vdW-DF2 predicts that Si3N (space group Cmmm) (remark: doubtful: it relaxed to a cell whose proportions differ from the given one's by over 8%) has a volume of 32.4 A^3/atom.

MACE-MPA-0 (machine-learned potential) predicts that Pt7 Zr1 (space group Fm3̄m) has a volume of 16.3 A^3/atom.

r²SCAN predicts that Hf1 Si4 Ti1 V2 (space group Pmmm) has a volume of 14.3 A^3/atom.

MACE-MPA-0 (machine-learned potential) predicts that Ga4 Hf1 Ti2 (space group Immm) has a volume of 16.6 A^3/atom.

r²SCAN predicts that C1 Ge1 Si1 (space group I4̄m2) (under biaxial strain of +1.5% in the (001) plane) has a volume of 14.3 A^3/atom.

HSE06 predicts that Ag1 F5 Mg2 (space group Cmcm) (under biaxial strain of +1% in the (001) plane) has a volume of 12.8 A^3/atom.

PBEsol gives Ta5 Ti2 (space group I4/mmm) a volume of 17.3 A^3/atom.

PET-OMat-S (machine-learned potential) predicts that Fe2 Ni7 (space group P6̄2m) has a volume of 11.1 A^3/atom.

HSE06 gives beta-trilithium tantalate (space group C2/c) (ε_[100] = -3%, uniaxial) a volume of 9.2 A^3/atom. Experimentally, unstrained Li3TaO4 (C2/c) has a volume of 9.43 Å³/atom (293 K, diffraction).

LDA predicts that Xe (xenon) (space group Im3̄m) (external pressure of 1.5 GPa) has a volume of 44.1 A^3/atom.

PET-MAD-S 1.6 (machine-learned potential) predicts that Au6 In1 Sn1 (space group Pmmm) has a volume of 19.3 A^3/atom.

CHGNet 0.3.0+D3(BJ) (machine-learned potential) predicts that NiAs-type BaO (space group P63/mmc) (-1.6% biaxial strain in the (11-20) plane) has a volume of 20.8 A^3/atom.

PET-OMat-S (machine-learned potential) predicts that Pt1 Rh4 Ti5 (space group P4/mmm) has a volume of 15.1 A^3/atom.

PBEsol gives Po3 Sc4 Te1 (space group Pm3̄m) a volume of 26.3 A^3/atom.

PBEsol predicts that La8As4Sb3P (space group I4/mmm) (+1.5% uniaxial strain along [001]) has a volume of 30.5 A^3/atom.

r²SCAN predicts that Rh1 Si5 U1 (space group P4/mmm) has a volume of 15.7 A^3/atom.

HSE06+D3(BJ) gives C₅H₄Br₂OS₂ (space group C2/c) (external pressure of 3 GPa) a volume of 12.7 A^3/atom. When C5H4Br2OS2 (C2/c) at ambient pressure is measured, the volume is 15.00 Å³/atom (100 K, diffraction).

r²SCAN predicts that Sb4 Sc5 Te1 (space group I4/m) has a volume of 25.4 A^3/atom.

r²SCAN gives Cu2 O5 Sr2 (space group Pbam) (ε_[100] = -1.2%, uniaxial) a volume of 12.2 A^3/atom.

GFN1-xTB (tight binding) predicts that Al5 As4 In1 P2 (space group P3m1) (external pressure of 4 GPa) has a volume of 21.1 A^3/atom.

N12 predicts that orthorhombic antiperovskite Ca₃SiO (space group Pnma) (under biaxial strain of +1% in the (010) plane) (remark: doubtful) has a volume of 20.0 A^3/atom. As measured, unstrained Ca3SiO (Pnma) has a volume of 20.98 Å³/atom (diffraction).

PET-OMat-S (machine-learned potential) gives Ga1 Mo3 Rh1 V3 (space group R3) a volume of 14.5 A^3/atom.

PBEsol predicts that Au2 Ba3 P4 Zn2 (space group P3̄m1) (external pressure of 4 GPa) has a volume of 22.5 A^3/atom.

PET-OMat-S+D3(BJ) (machine-learned potential) gives Cs2KGaF6 (space group Fm-3m) a volume of 18.6 A^3/atom.